Task: estimate the DFT-PBEsol result for LaSeO$_{3}$F [P2$_{1}$/m, monoclinic].
Answer: V/N 19 Å³ per atom

Q: What does DFT-r2SCAN give for TiPtPd2 [P4/mmm]?
A: The V/N is 15 Å³ per atom.

Task: estimate the DFT-PBEsol result for Sc8Si4TeSe3 [R-3m].
Answer: V/N 20 Å³ per atom

Task: estimate the vdW-DF-C09 result for KAgO$_{2}$ [P2/m, monoclinic].
Answer: V/N 16 Å³ per atom

Task: estimate the DFT-PBEsol result for Hf$_{3}$Mn$_{2}$Ag [P4/mmm, tetragonal].
Answer: V/N 16 Å³ per atom

Q: What does r2SCAN0 give for zinc-blende ScN [F-43m]?
A: The V/N is 14 Å³ per atom.
When ScN (Fm-3m) is measured, the volume is 10.94 Å³/atom (diffraction).

Q: What does SevenNet-0 (machine-learned potential) give for Ag$_{2}$Cu$_{3}$ [Fmmm, orthorhombic]?
A: The V/N is 14 Å³ per atom.

Q: What does DFT-PBEsol give for ZrTa2C [Cmmm]?
A: The V/N is 16 Å³ per atom.

Q: What does DFT-PBEsol give for Ti$_{3}$SiO$_{8}$ [Immm, orthorhombic]?
A: The V/N is 10 Å³ per atom.

Q: What does r2SCAN+D3(BJ) give for Al$_{3}$PAs$_{2}$ [C2/m, monoclinic]?
A: The V/N is 17 Å³ per atom.

Task: estimate the MACE-MPA-0 (machine-learned potential) result for SrMg$_{6}$Al$_{2}$ [P4/mmm, tetragonal].
Answer: V/N 24 Å³ per atom

Q: What does DFT-r2SCAN give for Sc$_{2}$Ag$_{2}$Ti$_{2}$Se$_{7}$S [Cm, monoclinic]?
A: The V/N is 23 Å³ per atom.

Q: What does rev-vdW-DF2 give for TlCl$_{3}$ [C2/m, monoclinic]?
A: The V/N is 28 Å³ per atom.

Q: What does PET-OMat-S (machine-learned potential) give for Sn$_{6}$PbGeSi$_{4}$ [C222, orthorhombic]?
A: The V/N is 30 Å³ per atom.

Q: What does EAM (force field) give for MoCo$_{2}$Al [Fm$\bar{3}$m, cubic]?
A: The V/N is 14 Å³ per atom.

Task: estimate the MACE-MPA-0 (machine-learned potential) result for CaCoO [P42/mmc].
Answer: V/N 16 Å³ per atom

Task: estimate the rev-vdW-DF2 result for Ga$_{8}$Te$_{5}$Se$_{2}$S [Pm, monoclinic].
Answer: V/N 28 Å³ per atom

Task: estimate the Tersoff (force field) result for SiO2 [R32].
Answer: V/N 17 Å³ per atom
As measured, SiO2 (P3221) has a volume of 13.03 Å³/atom (diffraction).

Task: estimate the DFT-r2SCAN result for Sc2Pt2Ga [Immm].
Answer: V/N 18 Å³ per atom

Q: What does DFT-r2SCAN give for CoCu$_{6}$Al [R$\bar{3}$m, rhombohedral]?
A: The V/N is 12 Å³ per atom.

Q: What does r2SCAN+D3(BJ) give for Ca₂HFBr₂ [P4̄m2, no. 115]?
A: The V/N is 20 Å³ per atom.

Task: estimate the DFT-r2SCAN result for Cs$_{2}$RhF$_{4}$Cl$_{2}$ [I4/mmm, tetragonal].
Answer: V/N 23 Å³ per atom

Task: estimate the DFT-r2SCAN result for Ti$_{4}$Rh$_{8}$Ni$_{3}$Pd [I4/mmm, tetragonal].
Answer: V/N 13 Å³ per atom

Task: estimate the PET-OMat-S (machine-learned potential) result for In3AlN3P [Cm].
Answer: V/N 17 Å³ per atom